wurtsalt ZnZrN2 (P3m1)
functional: the study of doping limits (r²SCAN, against HSE06's band edges)
upper limit of the Fermi level under n-type doping, measured down from the CBM: 1.01 eV
Fermi-level limit for hole doping, measured upward from the top of the valence band: 1.18 eV

Pr3Si2S8Br (C2/c)
functional: r2SCAN meta-GGA
cell volume per atom: 24.0 Å3/atom
expt.: volume 23.20 Å³/atom (diffraction)

ZnBeSi2N4 (I-4)
functional: r2SCAN meta-GGA
ρ: 4.18 g cm⁻³
formation energy with respect to competing phases: 51 meV/atom
cohesive energy E_c: 5.35 eV/atom

K3GeO3(NH2) (P-1)
functional: HSE06 hybrid DFT
calculated smallest direct band-gap energy E_g,dir: 5.06 eV

In2(BO2)(BO3) (P1), no spin
functional: r2SCAN meta-GGA
ρ: 5.22 g cm⁻³
cohesive energy E_c: 5.41 eV/atom

Rb16PbHg7F32 (P4/mmm), (2 0 1) facet
functional: r2SCAN meta-GGA
remark: perhaps lowered by a distortion
E_surf: 0.22 J/m²

Sb2AsS2 (C2/m)
functional: r²SCAN+D4
ρ: 5.15 g cm⁻³
formation energy with respect to competing phases: -8 meV/atom
expt.: density 5.21 g/cm³ (paakkonenite)

MgAs2O4 (P42/mbc)
functional: HSE06 hybrid DFT
calculated electronic band gap: 4.16 eV

ordered ZnSe0.2S0.8 (I-4), (3 1 2) facet
functional: r²SCAN+rVV10
E_surf: 0.66 J/m²

PbZrO4 (I41/a)
functional: derived from a search for surface states (r²SCAN)
remark: may differ on a face or cut of like energy
fraction of the bulk semilocal band gap retained at the surface: 89 %

PrIO5 (C2/c)
functional: DD-RSH-CAM
remark: 4f levels left out
calculated electronic band gap: 4.97 eV

tin sesquioxide (R-3)
functional: HSE06 hybrid DFT
calculated electronic band gap: 3.22 eV

strontium indium sulfide (Pnma), (1 0 0) facet
functional: r²SCAN+rVV10
ionisation energy: 4.95 eV

Ti6CN (P-31c)
functional: DFT (PBEsol)
B_0: 159 GPa

CoNiSi4 (P4/mmm)
functional: DFT (PBEsol)
total magnetic moment per atom: 0.00 μ_B/atom

cubic BaZrO3 (Pm-3m), (211) surface
functional: r2SCAN meta-GGA
E_surf: 1.42 J/m²